Computed values

1. Nb2RuCo3 (P63/mmc), (10-10) slab, slab thickness = 12.4 Å: HSE12 magnetic moment 1.05 μB/atom
2. stannite Cu2CdSnS4 (I-42m), Er substituting for Sn, 1 in 4: DFT (PBEsol) cell length a 5.517 angstrom, lattice parameter c 10.97 angstrom, ⟨d⟩ from the doped site to its 4 NNs 2.570 angstrom, relative variation of the volume per atom 0.792 %
3. InTiF5 (Imm2), (010) surface, 8.9 Å film: hybrid DFT (HSE06) (remark: doubtful: it includes the strain energy of another functional's geometry) surface energy per unit area 0.02 J/m^2
4. Hf5ZrN6 (P-6): PET-OMat-S (machine-learned potential) transverse acoustic velocity vT in polycrystalline form 3.122 km s⁻¹, θD from elastic constants 442.1 K
5. La2Rh2Bi (P4/mbm), (100) slab, slab thickness = 7.7 Å: DFT (PBEsol) (remark: doubtful) DOS within ~0.2 eV of EF 0.419 states/eV per atom
6. YbOs2Si2 (I4/mmm), Ga dopant on a Si site, 1 out of 10: MS-B86bl (remark: doubtful: it includes the strain energy of another functional's geometry) substitution energy E_sub 1.09 eV
7. Mg2Cd2Se3Te (R3m), neutral Te-on-Cd antisite (next to 1 Se and 3 Te), 32-atom cell: DFT (r2SCAN) mean radial shift ⟨Δr⟩ of the defect's first neighbours (negative if inward) 0.151 angstrom, maximum host-atom displacement 0.542 angstrom
8. scheelite-type ScVO4 (I41/a), Te dopant on a vanadium site, 1 out of 4: SCAN+rVV10 (remark: doubtful: it includes the strain energy of another functional's geometry) substitution energy E_sub 6.31 eV
9. MgPb4S2Se3 (R3m): vdW-DF2 calculated lowest direct band-gap energy E_dir 0.756 eV
10. ZrCo3B2 (R-3m): DFT (r2SCAN) cell length a 8.343 angstrom, lattice parameter c 8.998 angstrom; vs experimental value: a = 8.427, c = 9.128 Å (polycrystal, powder XRD)
11. Mg2InN (P63/mmc), (11-20) slab, slab thickness = 4.8 Å: DFT (r2SCAN) DOS within ~0.2 eV of EF 0.468 states/eV per atom
12. Ca4Sb2N (I4/mmm), (100) slab, slab thickness = 4.7 Å: DFT (r2SCAN) ⟨dNN⟩ 2.611 angstrom, film thickness (nucleus to nucleus) 3.206 angstrom, minimum atomic pair distance r_min 2.345 angstrom
13. Sn3GeRuP4 (P1): hybrid DFT (HSE06) ΔE_mix vs. P1 Ge4RuP4 and P1 Sn4RuP4 27.22 meV per atom
14. stannite-type Cu2ZnSiTe4: hybrid DFT (HSE06) calculated max. energy gap near EF 1.124 eV, calculated gap between the highest occupied and lowest unoccupied levels 1.124 eV; vs experimental value: band gap 1.47 eV (tetragonal)
15. LaAgF4 (P4/mmm), (101) slab, slab thickness = 13.2 Å: HISS (remark: doubtful: it includes the strain energy of another functional's geometry) surface energy per unit area 0.36 J/m^2
16. SnGeBi2Se5 (Cm), (010) slab, slab thickness = 8.7 Å: HISS+SOC ionization energy 5.11 eV